## Hg4S2SeTe (R3m)
PET-OMAD-S (machine-learned potential) results
cell volume per atom: 28 Å³ per atom

## HfTa2Nb3C6 (Cm), biaxially strained by +1.5% in the (100) plane
DFT-PBEsol results
cell volume per atom: 11 Å³ per atom

## Ge2STe (Pm), biaxially strained by +1% in the (001) plane
DFT-PBEsol results
cell volume per atom: 24 Å³ per atom

## CsCl-type AlRu, -3% uniaxial deformation along [111]
SevenNet-l3i5 (machine-learned potential) results
cell volume per atom: 13 Å³ per atom
measured: unstrained AlRu (Pm-3m): volume 13.39 Å³/atom (diffraction)

## LiPt7 (Fm-3m)
DFT-PBE results
cell volume per atom: 15 Å³ per atom
measured: volume 14.41 Å³/atom (diffraction)

## Ti2Pt2SiGe (P-4m2), -3.6% uniaxial deformation along [100]
DFT-PBEsol results
cell volume per atom: 17 Å³ per atom

## HgZnSiS4 (I-4)
DFT-PBE results
cell volume per atom: 23 Å³ per atom

## Sc3AlN4 (C2/m)
MACE-MPA-0 (machine-learned potential) results
cell volume per atom: 11 Å³ per atom